Relaxed structures from a DFT study of Pb on Al's site in AlF3 (R-3c)

They can include metastable forms and reference structures, such as a clean host or a free molecule. Learned potentials proposed many of the starting structures, and made any amorphous part.

A periodic cell (Al15F48Pb, charge -1), relaxed in HSE06 with forces of up to 0.15 eV/Å left:
64
Lattice="-4.884 -8.4593 0 -9.768 0 0 -4.884 -2.8198 -8.323" pbc="T T T"
Al -12.157 -7.072 -8.317
Al -7.331 -6.99 -8.318
Al -9.815 -2.851 -8.318
Pb -4.88 -2.831 -7.965
F -6.904 -5.492 -7.35
F -11.326 -3.236 -7.35
F -14.337 -9.911 -7.26
F -11.076 -8.19 -7.346
F -16.065 -8.005 -7.261
F -13.552 -7.461 -7.262
F -8.74 -7.087 -7.185
F -11.53 -5.804 -7.185
F -9.026 -4.025 -7.187
F -8.771 -9.42 -7.141
F -13.548 -4.634 -7.127
F -6.997 -2.872 -7.132
Al -14.651 -8.458 -6.259
Al -9.679 -8.321 -6.19
Al -12.135 -4.378 -6.189
Al -7.489 -4.218 -6.189
F -10.761 -9.549 -5.289
F -5.883 -4.544 -5.288
F -12.657 -2.823 -5.293
F -15.722 -9.463 -5.233
F -13.244 -8.885 -5.234
F -14.982 -7.026 -5.234
F -10.266 -7.008 -5.148
F -8.33 -5.386 -5.15
F -10.702 -4.521 -5.149
F -8.376 -8.65 -4.965
F -13.064 -5.337 -4.954
F -7.856 -2.93 -4.96
Al -12.197 -9.862 -4.167
Al -4.893 -5.631 -4.167
Al -12.211 -1.424 -4.17
Al -9.766 -5.639 -4.097
F -11.728 -8.369 -3.288
F -6.42 -5.973 -3.286
F -11.153 -2.578 -3.292
F -6.898 -8.512 -3.064
F -13.691 -6.691 -3.061
F -8.81 -6.75 -3.08
F -11.206 -5.91 -3.08
F -9.28 -4.257 -3.081
F -4.538 -4.229 -3.124
F -6.279 -2.417 -3.125
F -3.839 -1.814 -3.13
F -8.718 -1.716 -3.064
Al -12.196 -7.037 -2.097
Al -7.339 -7.044 -2.096
Al -9.766 -2.837 -2.099
Al -4.884 -2.818 -2.089
F -12.989 -8.261 -1.212
F -5.883 -7.125 -1.21
F -10.431 -1.538 -1.217
F -10.721 -7.364 -1.07
F -7.79 -5.601 -1.071
F -10.785 -3.948 -1.071
F -5.897 -3.887 -1.078
F -3.45 -3.161 -1.08
F -5.302 -1.404 -1.082
F -8.344 -8.119 -0.999
F -12.628 -5.629 -1.001
F -8.33 -3.165 -1.001

A periodic cell (Al15F48Pb, charge +1), relaxed in DD-RSH-CAM with forces of up to 0.51 eV/Å left:
64
Lattice="-4.884 -8.4593 0 -9.768 0 0 -4.884 -2.8198 -8.323" pbc="T T T"
F -11.066 -8.066 -7.364
F -7.016 -5.554 -7.363
F -11.217 -3.301 -7.364
F -14.427 -9.885 -7.274
F -15.997 -7.942 -7.275
F -13.529 -7.553 -7.277
F -9.213 -9.766 -7.156
F -8.667 -7.419 -7.203
F -11.857 -5.704 -7.199
F -13.616 -4.057 -7.157
F -8.776 -3.798 -7.2
F -6.47 -3.097 -7.159
Al -14.65 -8.459 -6.242
Al -9.767 -8.364 -6.173
Al -12.126 -4.276 -6.173
Al -7.404 -4.277 -6.174
F -10.861 -9.444 -5.275
F -5.921 -4.687 -5.277
F -12.511 -2.786 -5.278
F -15.771 -9.359 -5.209
F -13.309 -8.981 -5.211
F -14.867 -7.037 -5.211
F -10.198 -7 -5.193
F -8.369 -5.332 -5.192
F -10.728 -4.582 -5.192
F -8.446 -8.822 -5.077
F -13.18 -5.189 -5.075
F -7.668 -2.906 -5.077
Al -14.65 -5.64 -4.163
Al -9.765 -5.639 -4.162
Al -12.207 -1.41 -4.162
Al -7.324 -1.41 -4.163
F -6.351 -6.089 -3.25
F -11.862 -8.373 -3.249
F -11.085 -2.459 -3.249
F -8.803 -6.696 -3.131
F -11.162 -5.945 -3.133
F -9.334 -4.277 -3.131
F -4.665 -4.242 -3.115
F -6.222 -2.298 -3.115
F -3.761 -1.921 -3.117
F -8.67 -1.836 -3.051
F -7.02 -8.493 -3.048
F -13.609 -6.591 -3.048
Al -12.127 -7.002 -2.152
Al -7.405 -7.004 -2.152
Al -9.765 -2.911 -2.15
Al -4.882 -2.82 -2.083
F -13.061 -8.182 -1.168
F -5.915 -7.222 -1.168
F -10.32 -1.512 -1.168
F -10.756 -7.481 -1.125
F -7.674 -5.575 -1.126
F -10.865 -3.861 -1.124
F -3.535 -3.338 -1.051
F -5.105 -1.394 -1.051
F -8.315 -7.977 -0.961
F -12.516 -5.726 -0.962
F -6.002 -3.727 -1.048
F -8.465 -3.214 -0.962
Al -12.207 -4.229 -0.001
Al -7.324 -4.23 -0.001
Pb -9.772 -0.007 -0.008
Al -4.882 0 -0.001

A periodic cell (Al15F48Pb, net moment 1 μB), relaxed in DD-RSH-CAM with forces of up to 0.22 eV/Å left:
64
Lattice="-4.884 -8.4593 0 -9.768 0 0 -4.884 -2.8198 -8.323" pbc="T T T"
Pb -4.881 -2.82 -8.316
F -11.065 -8.073 -7.37
F -7.011 -5.548 -7.37
F -11.224 -3.301 -7.372
F -14.426 -9.888 -7.266
F -16 -7.942 -7.267
F -13.528 -7.552 -7.27
F -8.666 -7.358 -7.189
F -11.805 -5.734 -7.187
F -8.828 -3.828 -7.189
F -9.108 -9.689 -7.088
F -13.602 -4.185 -7.087
F -6.59 -3.045 -7.089
Al -14.65 -8.459 -6.245
Al -9.748 -8.376 -6.178
Al -12.144 -4.286 -6.178
Al -7.405 -4.257 -6.178
F -10.864 -9.454 -5.279
F -5.913 -4.684 -5.28
F -12.518 -2.779 -5.282
F -15.776 -9.348 -5.214
F -13.315 -8.99 -5.216
F -14.856 -7.037 -5.217
F -10.199 -7.003 -5.197
F -8.368 -5.333 -5.197
F -10.73 -4.582 -5.197
F -8.447 -8.776 -5.01
F -13.14 -5.211 -5.007
F -7.709 -2.93 -5.01
Al -14.649 -5.639 -4.163
Al -9.766 -5.64 -4.164
Al -12.208 -1.41 -4.163
Al -7.324 -1.41 -4.163
F -11.824 -8.35 -3.315
F -6.391 -6.069 -3.318
F -11.084 -2.503 -3.315
F -8.803 -6.697 -3.129
F -11.163 -5.946 -3.13
F -9.333 -4.277 -3.13
F -4.675 -4.243 -3.107
F -6.217 -2.289 -3.109
F -3.756 -1.931 -3.111
F -7.013 -8.5 -3.043
F -13.619 -6.595 -3.044
F -8.668 -1.825 -3.046
Al -12.126 -7.022 -2.148
Al -7.389 -6.992 -2.148
Al -9.783 -2.905 -2.148
Al -4.882 -2.82 -2.081
F -12.942 -8.233 -1.237
F -5.93 -7.095 -1.239
F -10.423 -1.591 -1.238
F -10.704 -7.451 -1.137
F -7.726 -5.545 -1.139
F -10.866 -3.921 -1.137
F -6.004 -3.728 -1.056
F -3.532 -3.338 -1.059
F -5.106 -1.391 -1.06
F -8.308 -7.979 -0.954
F -12.521 -5.731 -0.956
F -8.467 -3.207 -0.956
Al -12.208 -4.23 -0.001
Al -7.324 -4.23 -0.001
Al -4.882 0 -0.001

A periodic cell (Al15F48Pb, charge -1), relaxed in DD-RSH-CAM with forces of up to 0.23 eV/Å left:
64
Lattice="-4.884 -8.4593 0 -9.768 0 0 -4.884 -2.8198 -8.323" pbc="T T T"
Al -12.157 -7.076 -8.312
Al -7.327 -6.988 -8.311
Al -9.819 -2.85 -8.311
Pb -4.879 -2.83 -8
F -11.01 -8.127 -7.378
F -6.992 -5.467 -7.379
F -11.304 -3.323 -7.381
F -14.467 -9.91 -7.254
F -16.001 -7.894 -7.255
F -13.49 -7.572 -7.258
F -8.82 -9.413 -7.132
F -8.675 -7.142 -7.145
F -11.611 -5.833 -7.144
F -13.515 -4.592 -7.118
F -9.011 -3.941 -7.144
F -6.978 -2.921 -7.122
Al -14.651 -8.458 -6.254
Al -9.68 -8.32 -6.184
Al -12.133 -4.378 -6.18
Al -7.491 -4.22 -6.18
F -10.824 -9.467 -5.307
F -5.923 -4.64 -5.306
F -12.553 -2.809 -5.311
F -15.788 -9.346 -5.229
F -13.311 -8.999 -5.232
F -14.849 -7.026 -5.232
F -10.194 -7.007 -5.146
F -8.368 -5.326 -5.145
F -10.735 -4.585 -5.146
F -8.451 -8.75 -4.944
F -13.113 -5.222 -4.931
F -7.733 -2.945 -4.937
Al -12.193 -9.856 -4.168
Al -4.9 -5.63 -4.167
Al -12.208 -1.43 -4.169
Al -9.766 -5.64 -4.1
F -11.832 -8.342 -3.32
F -6.392 -6.078 -3.319
F -11.078 -2.502 -3.323
F -8.781 -6.688 -3.081
F -11.167 -5.969 -3.081
F -9.352 -4.262 -3.081
F -4.69 -4.23 -3.121
F -6.202 -2.282 -3.122
F -3.761 -1.948 -3.126
F -7.022 -8.531 -3.047
F -13.644 -6.574 -3.045
F -8.639 -1.813 -3.048
Al -12.194 -7.028 -2.104
Al -7.35 -7.048 -2.104
Al -9.757 -2.843 -2.107
Al -4.883 -2.819 -2.087
F -10.336 -1.521 -1.253
F -13.049 -8.186 -1.246
F -5.92 -7.213 -1.243
F -10.763 -7.466 -1.098
F -7.683 -5.587 -1.1
F -10.851 -3.861 -1.098
F -5.969 -3.763 -1.07
F -3.52 -3.287 -1.073
F -5.156 -1.403 -1.073
F -8.38 -8.015 -0.962
F -12.518 -5.65 -0.964
F -8.402 -3.248 -0.965

A periodic cell (Al15F48Pb, charge -1), relaxed in HSE06 with forces of up to 0.23 eV/Å left:
64
Lattice="-4.884 -8.4593 0 -9.768 0 0 -4.884 -2.8198 -8.323" pbc="T T T"
F -11.206 -8.113 -7.322
F -6.912 -5.651 -7.322
F -11.19 -3.161 -7.323
F -14.237 -9.874 -7.241
F -16.085 -8.116 -7.242
F -13.639 -7.394 -7.245
F -8.751 -7.33 -7.248
F -11.743 -5.678 -7.247
F -8.815 -3.914 -7.25
F -9.099 -9.738 -7.1
F -13.651 -4.162 -7.107
F -6.554 -3.016 -7.107
Al -14.653 -8.46 -6.233
Al -9.771 -8.441 -6.222
Al -12.195 -4.236 -6.225
Al -7.342 -4.243 -6.224
F -10.82 -9.56 -5.258
F -5.849 -4.593 -5.26
F -12.633 -2.767 -5.258
F -15.698 -9.463 -5.192
F -13.259 -8.864 -5.196
F -14.999 -7.051 -5.197
F -10.256 -7.021 -5.242
F -8.331 -5.37 -5.242
F -10.723 -4.527 -5.242
F -8.383 -8.697 -5.03
F -13.112 -5.307 -5.033
F -7.812 -2.912 -5.032
Al -7.327 -9.854 -4.153
Al -14.641 -5.648 -4.156
Al -9.771 -5.639 -4.226
Al -7.339 -1.419 -4.155
F -11.679 -8.348 -3.365
F -6.473 -5.942 -3.371
F -11.16 -2.629 -3.359
F -8.838 -6.758 -3.175
F -11.205 -5.889 -3.174
F -9.268 -4.273 -3.175
F -4.553 -4.253 -3.089
F -6.292 -2.395 -3.089
F -3.814 -1.817 -3.09
F -6.881 -8.455 -3.032
F -13.651 -6.734 -3.036
F -8.776 -1.733 -3.038
Al -12.045 -7.059 -2.138
Al -7.406 -6.9 -2.139
Al -9.855 -2.96 -2.136
Al -4.885 -2.821 -2.065
F -12.522 -8.409 -1.199
F -5.997 -6.629 -1.204
F -10.779 -1.873 -1.191
F -10.51 -7.256 -1.138
F -8.002 -5.473 -1.138
F -10.799 -4.191 -1.138
F -5.984 -3.816 -1.061
F -3.471 -3.277 -1.064
F -5.194 -1.368 -1.065
F -8.212 -8.04 -0.973
F -12.627 -5.787 -0.974
F -8.462 -3.094 -0.976
Pb -14.652 -8.453 -0.362
Al -9.72 -8.428 -0.005
Al -12.208 -4.289 -0.004
Al -7.378 -4.205 -0.004

A periodic cell (Al15F48Pb, charge -1), relaxed in r2SCAN with forces of up to 0.11 eV/Å left:
64
Lattice="-4.884 -8.4593 0 -9.768 0 0 -4.884 -2.8198 -8.323" pbc="T T T"
Al -12.156 -7.073 -8.317
Al -7.33 -6.991 -8.318
Al -9.816 -2.851 -8.321
Pb -4.888 -2.827 -7.955
F -11.327 -3.233 -7.35
F -14.334 -9.91 -7.264
F -11.076 -8.192 -7.343
F -16.066 -8.007 -7.262
F -13.553 -7.457 -7.262
F -6.903 -5.493 -7.35
F -8.738 -7.083 -7.18
F -11.527 -5.806 -7.182
F -9.031 -4.03 -7.189
F -8.74 -9.421 -7.125
F -13.558 -4.655 -7.117
F -7.016 -2.848 -7.123
Al -14.65 -8.459 -6.261
Al -9.677 -8.318 -6.186
Al -12.131 -4.379 -6.186
Al -7.493 -4.219 -6.19
F -10.751 -9.552 -5.279
F -5.881 -4.537 -5.291
F -12.665 -2.823 -5.292
F -15.721 -9.469 -5.238
F -13.24 -8.885 -5.238
F -14.988 -7.025 -5.238
F -8.332 -5.398 -5.157
F -10.692 -4.51 -5.15
F -10.278 -7.004 -5.15
F -8.372 -8.637 -4.961
F -7.864 -2.936 -4.955
F -13.054 -5.342 -4.95
Al -12.196 -9.863 -4.165
Al -4.894 -5.632 -4.169
Al -12.209 -1.423 -4.17
Al -9.767 -5.639 -4.097
F -11.723 -8.363 -3.291
F -6.434 -5.968 -3.298
F -11.151 -2.588 -3.296
F -6.884 -8.511 -3.065
F -8.819 -6.76 -3.083
F -13.697 -6.701 -3.063
F -11.213 -5.897 -3.083
F -9.267 -4.258 -3.082
F -4.53 -4.23 -3.125
F -6.282 -2.424 -3.123
F -3.839 -1.81 -3.129
F -8.72 -1.708 -3.06
Al -12.195 -7.034 -2.099
Al -7.343 -7.042 -2.101
Al -9.765 -2.841 -2.101
Al -4.882 -2.82 -2.089
F -12.975 -8.275 -1.209
F -5.877 -7.099 -1.213
F -10.456 -1.544 -1.217
F -10.717 -7.356 -1.073
F -7.8 -5.6 -1.076
F -10.785 -3.961 -1.081
F -5.888 -3.892 -1.072
F -3.447 -3.157 -1.079
F -5.306 -1.405 -1.083
F -8.34 -8.127 -1.006
F -12.638 -5.632 -0.999
F -8.328 -3.158 -0.999
